DFT results

[PBE] Mo2Ir intermetallic in Fm-3m, cubic: average volume per atom = 18 Å3/atom
[PBEsol] SbVTe4, atomically thin sheet: work function = 5.0 eV
[HSE03] gallium scandium nitride GaSc4N5 in I4/m, tetragonal: computed minimum direct band gap = 2.253 eV
[r2SCAN] cadmium zinc selenide Cd3ZnSe4 in Pm, monoclinic: direction-averaged hole mass m_h (harmonic mean) = 0.296 m_e
[PBE] Sn2GeSi3N8 in Pm: electron effective mass = 0.32 m_e
[GFN1-xTB (tight binding)] Si2CGe in Cm, -3.6% biaxial strain in the (010) plane: computed band gap E_g = 0.0 eV
[PBE0@PBE] B2CS in R3m, rhombohedral: computed minimum direct band gap = 4.717 eV
[rev-vdW-DF2] Mo4Te7S in Cm, monoclinic: a-axis lattice constant = 28.59 Å, unit cell dimension b = 3.486 Å, lattice constant c = 6.032 Å, calculated density = 7.396 g/cm^3, mean distance to the closest neighbouring atom = 2.651 Å, angle β between the conventional lattice vectors a and c = 102.1 degrees
[PBEsol] lanthanum iron tin sulfide La2FeSnS6 in Fm-3m, cubic: formation enthalpy = -1.0 eV per atom
[PBE] cadmium mercury telluride CdHgTe2 in P3m1, trigonal, +3.6% shear strain between [11-20] and [1-100]: mean distance to the closest neighbouring atom = 2.867 Å, minimum first-shell distance around Hg = 2.868 Å, d_max from Hg to its first coordination shell = 2.888 Å
[MACE-MPA-0 (machine-learned potential)] In2GaAlAs4 in P3m1: formation enthalpy = -0.3 eV per atom
[SevenNet-l3i5 (machine-learned potential)] CdAl4 intermetallic in R-3m, rhombohedral, +1% uniaxial strain along [11-20]: average volume per atom = 18 Å3/atom
[PBEsol] La4LuSc3O12 in P-1, +2% uniaxial strain along [001]: electron effective mass = 1.40 m_e
[SevenNet-0 (machine-learned potential)] Pd in Fm-3m: arithmetic mean of the Voigt and Reuss shear moduli = 44.52 GPa, E_VRH = 122.5 GPa, elastic modulus C11 = 192.3 GPa, elastic modulus C12 = 150.1 GPa, elastic modulus C44 = 72.93 GPa, Poisson's ratio (Voigt–Reuss–Hill average) = 0.376; vs measured: shear modulus = 43 GPa (polycrystal, 298 K, coarse-grained, ultrasonic), Young's modulus = 121 GPa, C11 = 227.1 GPa (single crystal, 300 K), C12 = 171 GPa (fcc, single crystal), C44 = 71.2 GPa (fcc, 0 K), Poisson's ratio = 0.39 (296 K, annealed)
[CHGNet 0.3.0 (machine-learned potential)] wurtzite aluminium arsenide, +1.5% uniaxial strain along [1-100], other dimensions held (remark: without LO-TO splitting): ω_max(Γ) = 245 cm^-1; vs measured: unstrained AlAs (zinc blende, F-43m): highest zone-centre phonon = 363 cm⁻¹ (Raman)
[PBE0] MnCl2 (manganese dichloride) in P4_2/nmc, tetragonal, on the lattice of ZnCl2: computed band gap E_g = 5.2 eV
[r2SCAN] alpha-tungsten monoboride, +1.6% biaxial strain in the (001) plane: average volume per atom = 11 Å3/atom; vs measured: unstrained WB (I41/amd): volume = 10.27 Å³/atom (diffraction)
[PBE] NbCr3Rh2C in I-42d: largest local magnetic moment (spin contribution) = 1.690 μB
[PBEsol] Co6Pd2GeSi7 in Pm, monoclinic: computed band gap E_g = 0.0 eV
[MACE-MPA-0 (machine-learned potential)] AuAgSSe in R3m, rhombohedral: formation enthalpy = 0.1 eV per atom
[rev-vdW-DF2] W2MoGe2Si4 in Cm, -4.5% uniaxial strain along [010], other dimensions held: density of states within about 0.2 eV of the Fermi energy = 0.182 states/eV per atom
[r2SCAN] CrB in Cmcm, +1% uniaxial strain along [010]: softest optical mode frequency at q = 0 (negative if unstable) = 282.6 cm^-1
[HSE06@PBE] SiGe in P3m1, trigonal, +1.5% uniaxial strain along [0001], other dimensions held: computed minimum direct band gap = 1.098 eV
[TPSS] cubic lanthanum aluminum oxide, -1.5% uniaxial strain along [111]: average volume per atom = 11 Å3/atom; vs measured: unstrained LaAlO3 (Pm-3m): volume = 11.08 Å³/atom (diffraction)